Calculated properties

Task: estimate the GGA-PBEsol result for monoclinic SrPb5Te6 (C2/m) (remark: without LO-TO splitting).
Answer: highest Γ-point phonon frequency 125 cm⁻¹

Task: estimate the DFT-LDA result for rhombohedral BaMgTe2 (R3m) (remark: doubtful).
Answer: me* 0.69 m0

Q: What does r²SCAN give for orthorhombic Ba2Bi3 (Immm) (remark: without LO-TO splitting)?
A: The highest Γ-point phonon frequency is 104 cm⁻¹.

Task: estimate the r²SCAN result for Cu3VS3Se (R3m) (+1.5% uniaxial strain along [11-20]).
Answer: c lattice constant 9.177 Å, density ρ 4.300 g/cm^3, mean distance to the closest neighbouring atom 2.247 Å, shortest center-to-vertex distance in the Cu coordination polyhedron 2.273 Å, maximum first-shell bond length around copper 2.747 Å and mean transverse strain ε_trans -0.398 %

Q: What does N12 give for rhombohedral ordered In0.5Al0.5P0.5As0.5 (R3m) (under biaxial strain of +1% in the (0001) plane)?
A: The calculated bandgap is 1.39 eV.

Task: estimate the rVV10 result for trigonal Fe2Ga2S5 (P-3m1) ([11-20] axis strained uniaxially by -1.2%) (remark: not the ground state).
Answer: average volume per atom 19.2 A^3/atom

Task: estimate the DFT-LDA result for MgPd2Ga (P63/mmc).
Answer: near-Fermi-level density of states (DOS, window half-width ≈ 0.2 eV) 0.413 states/eV per atom

Q: What does r²SCAN give for tetragonal ordered Mg0.5Cd0.25Zn0.25Te (P-42m) (remark: without LO-TO splitting)?
A: The highest Γ-point phonon frequency is 263 cm⁻¹.

Task: estimate the PET-OMat-S (machine-learned potential) result for Tc2As3P5 (P1) (on the lattice of Mn2As3P5) (remark: without LO-TO splitting).
Answer: highest Γ-point phonon frequency 499 cm⁻¹

Q: What does GGA-PBEsol give for monoclinic CdSnSTe (Cm)?
A: The direction-averaged hole mass mh (harmonic mean) is 1.071 m0.

Q: What does GGA-PBEsol give for rhombohedral ordered CdSe0.5Te0.5 (R3m)?
A: The lowest Γ-point phonon frequency excluding acoustic modes (imaginary reported as negative) is 23.82 cm⁻¹.

Task: estimate the r²SCAN result for Y2Ru2GeSi (P4mm) (at 4 GPa) (remark: without LO-TO splitting).
Answer: highest Γ-point phonon frequency 358 cm⁻¹

Q: What does r²SCAN give for rocksalt TiC (Fm-3m) ([111] axis strained uniaxially by +2%)?
A: The near-Fermi-level density of states (DOS, window half-width ≈ 0.2 eV) is 0.133 states/eV per atom, the total energy per atom referenced to zero strain is 5.370 meV/atom and the uniaxial tensile stress (negative in compression) is 8.830 GPa.

Q: What does HSE give for rhombohedral RuGe (R-3m) (remark: doubtful: it includes the strain energy of another functional's geometry)?
A: The formation energy is 0.16 eV atom⁻¹.

In experiments on CaV2O6 (C2/m), a = 10.049, b = 3.671, c = 7.033 Å (powder XRD, on the paper's own axes).
Task: estimate the GGA-PBEsol result for monoclinic CaV2O6 (C2/m).
Answer: b-axis length 3.614 Å, c lattice constant 7.166 Å, density ρ 2.944 g/cm^3, mean distance to the closest neighbouring atom 1.772 Å and β (conventional cell) 101.3 deg

Task: estimate the GGA-PBEsol result for orthorhombic MnFeB2 (Amm2) (under biaxial strain of +4.5% in the (001) plane).
Answer: lowest Γ-point phonon frequency excluding acoustic modes (imaginary reported as negative) 225.3 cm⁻¹